Computed values

Within HSE, Mg2N3Nb (No. 15) is found to have a calculated Eg^dir of 3.09 eV, a calculated fundamental gap including spin–orbit effects of 2.38 eV, a density of 4.17 g/cm3 and a formation energy ΔEcp relative to the most competing phases of -131 meV per atom.
When Sr2ZnWO6 (P21/c) is measured, the volume is 12.52 Å³/atom (diffraction). Sr2ZnWO6 (P21/c) was studied in r²SCAN, where its volume equals 12.5 Å^3/atom.
Within RPBE, the (10-116) surface of SrLa2Y5NiBi6S2 (R3m) (remark: on the Ni side of (1 0 −1 16), next to Ni) is found to have a RPBE activation energy for H2* dissociation of 0.14 eV, a RPBE transition-state energy for H2 dissociation of -0.20 eV and a RPBE dissociative adsorption energy of H2 (adjacent fragments) of -0.21 eV.
the Ga5Ge2Nb6Si5(001) surface (No. 51) was studied in r²SCAN, where its surface energy per unit area equals 1.01 J/m².
the CuNi12VZn2(101) surface (No. 123) was studied in r²SCAN, where its r2SCAN molecular adsorption energy of N2 equals -0.64 eV.
Within HSE, garnet-type Ge3O12Sr3Y2 is found to have a net magnetization of 0.00 Bohr magnetons per atom.
BiO3Rh (No. 63) was studied in G0W0 with the Wannier-Mott model (from r2SCAN) (remark: with the binding by the Wannier-Mott model), where its lowest direct excitonic transition energy from G₀W₀ and the Bethe–Salpeter equation equals 1.83 eV.
Within r2SCAN+D4, SbTe2V3 (No. 63) is found to have a volume of 21.9 Å^3/atom.
Within r²SCAN, a neutral Zn vacancy (V_Zn) in Al2S6Zn3 (No. 5) (Zn-rich) is found to have a defect formation energy of 4.24 eV.
Ga5Sn4Ti15 (No. 63) was studied in r²SCAN, where its incompressibility equals 118 GPa.
Li2RbTe (No. 160) was studied in r2SCAN+rVV10, where its modulus of elasticity in shear equals 11 GPa and its E equals 26 GPa.
Al6In4IrO18Tl (No. 149) was studied in r2SCANh, where its volume equals 10.8 Å^3/atom.
Within r²SCAN, CuO42P12Si5 (No. 2) is found to have a calculated band gap of 0.14 eV.
Within r²SCAN, the KO3W(110) surface (No. 201) (remark: may be polar) is found to have a surface energy per unit area of 0.85 J/m².
CFe2LaSi2 (No. 139) was studied in GGA-PBEsol, where its largest atomic magnetic moment equals 1.46 μ_B, its magnetic polarization J equals 0.00 T, its absolute value of the spin polarization at EF equals 0.00 % and its ferromagnetic stabilization energy relative to the lowest competing magnetic order equals -9 meV per magnetic atom.
Be on Al's site in Sr10Ca2Ga4Al10O32Te (I-4) was studied in the study of a defect (r2SCAN, against HSE06's band edges, with one trapped carrier's self-interaction removed), where its dopant defect formation energy with EF at the centre of the gap equals 0.34 eV.
MgNiO10Ti4 (No. 51) was studied in HSE, where its net magnetization equals 0.00 Bohr magnetons per atom.
Within r²SCAN, Cr6LaLu3O24 (No. 2) is found to have a heat of formation of -2.45 eV per atom.
Within r²SCAN, Ge11HgO48Ti11W (No. 38) is found to have a net magnetization of 0.00 Bohr magnetons per atom.
Ba7Br48Ca16Hg (No. 8) was studied in r2SCAN0, where its net magnetization equals 0.00 Bohr magnetons per atom.
Ir4Al3Si (Im-3m) was studied in r²SCAN, where its volume equals 13.3 Å^3/atom.
Within r²SCAN, ThCu2Ge2 (I4/mmm) is found to have a volume of 17.5 Å^3/atom.
BaY2O4 (Pnma) was studied in the Bethe-Salpeter equation (on r2SCAN's bands), where its Eb^BSE (lowest singlet exciton) equals 0.444 eV, its energy of the first non-dark singlet exciton relative to the lowest singlet equals 257 meV and its ΔEST equals 25.7 meV.
CaN27Nb6Zr20 (No. 166) was studied in r²SCAN, where its modulus of elasticity in shear equals 150 GPa and its E equals 378 GPa.
Experiment gives CaF2 (Fm-3m) a smallest direct gap of 12.1 eV (far-UV reflectance). CaF2 (Fm-3m) was studied in HSE, where its calculated Eg^dir equals 9.72 eV.
CdK2Te2 (No. 72) was studied in G0W0 with spin-orbit coupling, where its calculated band gap equals 3.15 eV.
Within r2SCAN+rVV10, the Ge4Hf2ScSe12V(0001) surface (No. 149) is found to have a surface energy per unit area of 0.16 J/m².
Within r²SCAN, Mo6NbS8 (No. 1) is found to have a modulus of elasticity in shear of 41 GPa and an E of 104 GPa.
Within r²SCAN, N4Si2Zr (No. 166) is found to have a volume of 11.3 Å^3/atom.
CHf3Te (No. 63) was studied in r²SCAN, where its modulus of elasticity in shear equals 78 GPa and its E equals 198 GPa.
Within r²SCAN, MgTiPt6 (Fm-3m) is found to have a volume of 15.1 Å^3/atom.
Cd4Se3S (Pmn21) was studied in HSE06+D3, where its calculated Eg^dir equals 1.78 eV, its calculated fundamental gap including spin–orbit effects equals 1.67 eV, its density equals 5.55 g/cm3 and its formation energy ΔEcp relative to the most competing phases equals 3 meV per atom.